First-principles data

LDA run on Fe2 Mn1 Ti3 (space group P4/mmm, no. 123) finished: calculated VBM–CBM gap = 0.00 eV
GGA-PBEsol run on ordered Sc0.5In0.5N (space group Cm, no. 8) (remark: without LO-TO splitting) finished: top zone-centre optical mode = 601 cm^-1
LDA run on NbMo2Se2Te4 (space group P3m1) finished: density of states within about 0.2 eV of the Fermi energy = 0.488 states/eV per atom
r²SCAN run on Ga2AlP2As (space group Cm), +0.8% uniaxial strain along [100] finished: static dielectric constant = 11.3
r²SCAN run on Ir1 Pt1 W2 (space group I4/mmm, no. 139) finished: density of states within about 0.2 eV of the Fermi energy = 0.551 states/eV per atom, mean magnitude of the group velocity on the Fermi surface = 5.414 10⁵ m/s, direction-averaged Drude plasma frequency = 6.552 eV, in-plane Drude plasma frequency = 7.060 eV, ωp ∥ c = 5.395 eV, bulk resistivity × MFP, directional mean = 8.774 10⁻¹⁶ Ω m²
SCAN run on B4 Hf1 Y1 (space group P6/mmm, no. 191), superlattice period 1 + 1 finished: heat of formation = -0.85 eV atom⁻¹
HSE06 run on Hg1 Pb1 S4 Sn1 Zn1 (space group Pmm2, no. 25) (remark: doubtful: the cell and its end members may not have kept one structure) finished: ΔE_mix vs. Pmm2 Pb2HgSnS4 and Pmm2 Zn2HgSnS4 = 20.04 meV/atom
HISS run on Ir1 Pd7 (space group Fm-3m, no. 225) finished: density of states within about 0.2 eV of the Fermi energy = 0.935 states/eV per atom
DD-r2SCANH run on Mg2In2S3Te2 (space group P-3m1) finished: calculated lowest direct bandgap = 2.755 eV
HISS run on Ga1 P1 S1 Se3 (space group P1, no. 1), ε_biax = +1% in the (001) plane finished: calculated VBM–CBM gap = 3.02 eV
PET-OMAD-S (machine-learned potential) run on ordered GaSe0.5S0.5 (space group R3m, no. 160) finished: heat of formation = -0.35 eV atom⁻¹
LDA run on CaSnO3 (space group R-3), +1% biaxial strain in the (0001) plane finished: volume per atom = 13.2 Å3/atom; vs experiment: unstrained CaSnO3 (R-3): volume = 13.29 Å³/atom (diffraction)
HSE06 run on ZnGe3O4 (space group Pmm2) finished: calculated lowest direct bandgap = 2.694 eV, hole effective mass (harmonic mean over directions) = 0.615 m0
GGA-PBEsol run on RuIr2CuAl4 (space group P4mm) finished: density of states within about 0.2 eV of the Fermi energy = 0.237 states/eV per atom, Hill shear modulus = 109.8 GPa, polycrystalline Young's modulus (Hill) = 279.1 GPa, single-crystal elastic constant C11 = 350.9 GPa, single-crystal elastic constant C12 = 125.8 GPa, single-crystal elastic constant C13 = 152.6 GPa
r2SCAN+D3(BJ) run on Nb4C2SeSTe2 (space group Cm), +1.5% biaxial strain in the (100) plane finished: lowest optical phonon frequency at Γ (imaginary shown as negative) = 94.37 cm^-1
HSE06 run on Ta2 V3 (space group Fmmm, no. 69) (remark: without LO-TO splitting) finished: top zone-centre optical mode = 271 cm^-1